{"compound": "Rh4NiFe5", "space_group": "P3m1", "method": "r2SCAN+rVV10", "near-Fermi-level density of states (DOS, window half-width ≈ 0.2 eV) [states/eV per atom]": 1.108, "spin polarisation in the vicinity of the Fermi level [%]": -37.17, "max. atomic spin moment m_s [μ_B]": 3.111}
{"compound": "TaVGe", "space_group": "Imma, orthorhombic", "system": "uniaxial strain ∥ [100]: -2.4%, transverse dimensions constant", "method": "DFT-PBEsol", "calculated band gap [eV]": 0.00}
{"compound": "MoWCo4Ni2", "space_group": "Cmmm", "system": "+1.2% biaxial strain in the (010) plane", "method": "DFT-PBEsol", "volume per atom [A^3/atom]": 11.4}
{"compound": "Be6CdHgS8", "space_group": "F-43m, cubic", "method": "DFT (LDA)", "formation energy [eV per atom]": -0.93}
{"compound": "sodium zinc arsenate", "space_group": "I-4, tetragonal", "method": "DFT-r2SCAN", "m_e* [m_0]": 0.43}
{"compound": "Cu2Bi2TiO4SeS", "space_group": "Cmcm, orthorhombic", "method": "DFT-HSE06", "calculated band gap [eV]": 0.91}
{"compound": "TeAsBr", "space_group": "P21/m", "method": "PET-OMat-S+D3(BJ) (machine-learned potential)", "volume per atom [A^3/atom]": 29.0}
{"compound": "YScSb", "space_group": "P4/nmm", "method": "WC", "formation energy [eV per atom]": -0.95}
{"compound": "CrAl3", "space_group": "I4/mmm", "system": "+2% uniaxial strain along [001]", "method": "DFT-r2SCAN", "remark": "not the ground state", "total magnetic moment per atom [μB per atom]": 0.65}
{"compound": "Zr6AuBi2", "space_group": "P-62m, hexagonal", "method": "DFT-PBEsol", "compression modulus [GPa]": 118}
{"compound": "monoclinic HfO2", "space_group": "P21/c", "system": "+3% shear strain between [010] and [001]", "method": "LMBJ", "calculated lowest direct bandgap [eV]": 6.045, "expt.": "unstrained HfO2 (monoclinic, P21/c): smallest direct gap 5.61 eV (powder, 300 K, diffuse reflectance)"}
{"compound": "ZnRhTe", "space_group": "F-43m, cubic", "system": "in the MnRhTe lattice", "method": "PBEsol+SOC", "near-Fermi-level density of states (DOS, window half-width ≈ 0.2 eV) [states/eV per atom]": 0.448}